Computed values

## AuAg₂Bi₄ in C2/m, monoclinic, on the lattice of AuAg2Sn4
PET-OMAD-S (machine-learned potential) results
shear modulus (Hill average): 12.08 GPa
Young's modulus (Hill average): 35.08 GPa
Poisson's ratio (Hill average): 0.452
longitudinal speed of sound in a polycrystal: 3.236 km/s
transverse speed of sound in a polycrystal: 0.960 km/s
elastic Debye temperature: 115.2 K

## akimotoite (MgSiO3) in R-3, -4.5% uniaxial strain along [1-100], other dimensions held
r2SCAN results
mean electron effective mass: 0.42 electron masses

## Pb₄Se₃Te, 2D sheet
HSEsol results
theoretical band gap: 1.53 eV

## LaCu₂BiO₂Se₂ in P4mm, tetragonal
PBEsol results
remark: doubtful: the gap is so narrow that the bands may be inverted
mean electron effective mass: 0.17 electron masses

## SrAgAl3Ga3 in P4mm
r2SCAN results
lattice constant a: 4.500 Å
lattice constant c: 8.027 Å
density: 4.960 g/cm³
mean distance to the nearest neighbour: 2.692 Å
shortest distance from Ag to its first shell of neighbours: 2.614 Å
longest distance from Ag to its first shell of neighbours: 2.667 Å

## ScTaN2O in P4mm, at 10 GPa
MACE-MPA-0 (machine-learned potential) results
elastic constant C44: 8.14 GPa
Poisson's ratio (Hill average): 0.356

## YSeH in P-6m2
BEEF-vdW results
median energy of the optical transitions: 4.941 eV

## TaCo2 in Fd-3m, -3% uniaxial strain along [111]
EAM (force field) results
energy relative to the unstrained cell: 8.286 meV/atom
uniaxial stress, positive in tension: -6.822 GPa

## MnNiS₂O₈ in P3̄m1, trigonal
MS2 results
net magnetic moment: 0.58 μB per atom

## LiBi in Pm3̄m, cubic
r2SCAN results
theoretical band gap: 0.00 eV
experiment: LiBi (P4/mmm): band gap 0 eV (a metal, no gap)

## TaZrTi₂O₈ in P422, tetragonal
r2SCAN results
net magnetic moment: 0.08 μB per atom

## ZrIrZn5 in P4/mmm
PET-OMat-S (machine-learned potential) results
bulk modulus: 103 GPa

## PdLi₈ in I4/mmm, tetragonal
MACE-MPA-0 (machine-learned potential) results
lowest optical phonon at the zone centre (negative if imaginary): 129.4 cm⁻¹

## Os₄FeGa₅ in P4/mmm, tetragonal
PET-OMat-S (machine-learned potential) results
elastic constant C44: 83.49 GPa
Poisson's ratio (Hill average): 0.331
longitudinal speed of sound in a polycrystal: 4.515 km/s
transverse speed of sound in a polycrystal: 2.269 km/s
elastic Debye temperature: 314.9 K

## BaAlBr6 in Fm-3m, at 3 GPa
r2SCAN results
volume: 40.2 Å³ per atom

## In₂Sn₇ in P3̄1m, trigonal
rSCAN results
remark: doubtful: it includes the strain energy of another functional's geometry
formation energy: 0.17 eV per atom

## Al2STe2 in Imm2
OFR2 results
hole mass (harmonic mean over directions): 0.571 m_e

## S in P-1, at 0.5 GPa
r2SCAN+D3(BJ) results
lattice constant a: 5.333 Å
lattice constant b: 9.607 Å
lattice constant c: 14.27 Å
density: 2.124 g/cm³
mean distance to the nearest neighbour: 2.045 Å
shortest distance from S to its first shell of neighbours: 2.041 Å
experiment: S (α (orthorhombic), Fddd) at ambient pressure: density 2.086 g/cm³ (298 K)

## Mn₃CuPtNi₇ in Pmmm, orthorhombic
PBEsol+DMFT results
largest lasting moment of a d shell in the paramagnet: 3.511 μB
largest instantaneous moment of a d shell: 3.676 μB

## Na₄CdAs₂ in R3̄m, rhombohedral, +1.2% biaxial strain in the (0001) plane
optB88-vdW results
hole mass (harmonic mean over directions): 0.638 m_e
energy relative to the unstrained cell: 1.370 meV/atom
mean in-plane stress, positive in tension: 0.625 GPa

## CdLa₂MnO₆ in R3, rhombohedral, R3 order with 43% unlike pairs
HSE06 results
formation energy: -2.45 eV per atom

## Pb2STe in R3m, +0.5% biaxial strain in the (0001) plane
PBEsol results
energy relative to the unstrained cell: 0.307 meV/atom
mean in-plane stress, positive in tension: 0.353 GPa

## SnGe₄Si in P3m1, trigonal
WC results
remark: doubtful: it includes the strain energy of another functional's geometry
formation energy: 0.06 eV per atom

## Mg₄MnSe₄Te in I4̄, tetragonal
TM results
remark: doubtful: it includes the strain energy of another functional's geometry
formation energy: -0.98 eV per atom